DFT results

When Hf$_{2}$ZrGa$_{3}$Al$_{6}$ [#69] (+0.8% (001) biaxial strain) is calculated with DFT-r2SCAN, the lowest optical phonon frequency at Γ (imaginary shown as negative) is 67.82 cm⁻¹.
In the lab, unstrained ZnS (phase not stated) shows a refractive index of 2.3 (visible spectrum). In the lab, unstrained ZnS (zincblende, F-43m) shows an electronic permittivity of 5.15. We ran DFT-PBEsol on wurtzite ZnS [P63mc] (+1.5% shear strain between [0001] and [1-100]) and found that its lowest optical phonon frequency at Γ (imaginary shown as negative) is 69.09 cm⁻¹, its mean electronic dielectric constant ε$_{∞}$ is 6.023 and its isotropically averaged refractive index n(λ → ∞) is 2.454.
We ran DFT-HSE06 on Ti$_{2}$CoAl$_{3}$ [#166] and found that its lowest optical phonon frequency at Γ (imaginary shown as negative) is 113.6 cm⁻¹.
We ran r2SCAN+D3(BJ) on Ti$_{3}$Se$_{5}$Te [#156] (using the Zr$_{3}$Se$_{5}$Te cell parameters) and found that its lowest optical phonon frequency at Γ (imaginary shown as negative) is 14.04 cm⁻¹.
When Sr2PdSn3 [Cm] is calculated with DFT-HSE06, the lowest optical phonon frequency at Γ (imaginary shown as negative) is 69.90 cm⁻¹.
When ordered Mg$_{0.2}$Hg$_{0.6}$Zn$_{0.2}$S [#160] is calculated with DFT-PBEsol, the lowest optical phonon frequency at Γ (imaginary shown as negative) is 20.22 cm⁻¹.
We ran DFT-HSE06 on CuBC$_{4}$N$_{4}$ [#215] (ε_[001] = -4.5%, uniaxial) and found that its lowest optical phonon frequency at Γ (imaginary shown as negative) is 85.82 cm⁻¹.
When HfSn$_{2}$GeO$_{8}$ [#35] is calculated with DFT-PBEsol, the lowest optical phonon frequency at Γ (imaginary shown as negative) is 90.98 cm⁻¹, the mean electronic dielectric constant ε$_{∞}$ is 4.672 and the isotropically averaged refractive index n(λ → ∞) is 2.162.
We ran WC on 2H-Si and found that its lowest optical phonon frequency at Γ (imaginary shown as negative) is 90.80 cm⁻¹.
We ran MACE-MPA-0 (machine-learned potential) on LaZnPO [#166] and found that its lowest optical phonon frequency at Γ (imaginary shown as negative) is 71.42 cm⁻¹.
We ran PET-MAD-S 1.6 (machine-learned potential) on Ti$_{3}$RuCN$_{3}$ [#160] and found that its lowest optical phonon frequency at Γ (imaginary shown as negative) is 76.03 cm⁻¹.
We ran DFT-PBEsol on ordered LiIn$_{0.5}$Ga$_{0.5}$S$_{2}$ [#82] and found that its lowest optical phonon frequency at Γ (imaginary shown as negative) is 94.93 cm⁻¹, its mean electronic dielectric constant ε$_{∞}$ is 5.091, its isotropically averaged refractive index n(λ → ∞) is 2.256 and its birefringence (n$_{e}$ − n$_{o}$) is 0.073.
When B$_{5}$Bi$_{2}$As$_{2}$Sb [#160] (+2% (0001) biaxial strain, out-of-plane dimension fixed) is calculated with MACE-MPA-0 (machine-learned potential), the lowest optical phonon frequency at Γ (imaginary shown as negative) is 42.27 cm⁻¹.
When BaAl$_{2}$Te$_{4}$ [#97] is calculated with DFT-PBEsol, the lowest optical phonon frequency at Γ (imaginary shown as negative) is 26.34 cm⁻¹, the κ$_{l}$,avg (300 K) is 1.495 W/(m K), the 300 K lattice thermal conductivity (LTC) transverse to the c axis is 0.950 W/(m K), the κ$_{L}$ along the c axis at 300 K is 2.585 W/(m K) and the directionally averaged lattice thermal conductivity at 300 K without isotope scattering is 1.508 W/(m K).
We ran DFT-r2SCAN on MgHgZn2Te4 [P3m1] (-1% biaxial strain in the (0001) plane) and found that its lowest optical phonon frequency at Γ (imaginary shown as negative) is 23.22 cm⁻¹.
When YCu$_{2}$Al$_{3}$ [#191] ([0001], [11-20] shear strain component = +4.5%) is calculated with DFT-r2SCAN, the lowest optical phonon frequency at Γ (imaginary shown as negative) is 123.5 cm⁻¹.
Experiment gives Se (P3121) a thermal conductivity of 2.04 W/(m K) (300 K), a thermal conductivity of 1.31 W/(m K) (gray (trigonal), in the basal plane, 298 K) and a thermal conductivity of 4.52 W/(m K) (along c, 300 K, recommended value from a compilation of measurements). We ran r2SCAN+D3(BJ) on trigonal Se [#152] and found that its lowest optical phonon frequency at Γ (imaginary shown as negative) is 106.4 cm⁻¹, its κ$_{l}$,avg (300 K) is 2.139 W/(m K), its 300 K lattice thermal conductivity (LTC) transverse to the c axis is 0.879 W/(m K), its κ$_{L}$ along the c axis at 300 K is 4.659 W/(m K) and its directionally averaged lattice thermal conductivity at 300 K without isotope scattering is 2.179 W/(m K).
We ran DFT-HSE06 on LaCa$_{4}$Mg [#123] and found that its lowest optical phonon frequency at Γ (imaginary shown as negative) is 48.25 cm⁻¹.
We ran r2SCAN+rVV10 on NbMo$_{3}$Se$_{2}$Te$_{6}$ [#156] and found that its lowest optical phonon frequency at Γ (imaginary shown as negative) is 15.09 cm⁻¹.
We ran DFT-r2SCAN on Nb$_{5}$Ga [#65] and found that its lowest optical phonon frequency at Γ (imaginary shown as negative) is 100.2 cm⁻¹.
When Ba$_{2}$ScAgO$_{4}$ [#123] is calculated with MACE-MPA-0 (machine-learned potential), the lowest optical phonon frequency at Γ (imaginary shown as negative) is 68.73 cm⁻¹.
When In2Al2SbAs3 [P-4m2] (-0.75% uniaxial strain along [001]) is calculated with DFT-r2SCAN, the lowest optical phonon frequency at Γ (imaginary shown as negative) is 39.64 cm⁻¹.
When Ba$_{4}$PbTeSe$_{4}$ [#87] (using the Sr$_{4}$PbTeSe$_{4}$ cell parameters) is calculated with DFT-PBEsol, the lowest optical phonon frequency at Γ (imaginary shown as negative) is 34.05 cm⁻¹, the mean electronic dielectric constant ε$_{∞}$ is 8.143, the isotropically averaged refractive index n(λ → ∞) is 2.853 and the birefringence (n$_{e}$ − n$_{o}$) is 0.459.
We ran DFT-r2SCAN on BaPbWO$_{6}$ [#149] and found that its lowest optical phonon frequency at Γ (imaginary shown as negative) is 29.11 cm⁻¹, its mean electronic dielectric constant ε$_{∞}$ is 4.522 and its isotropically averaged refractive index n(λ → ∞) is 2.126.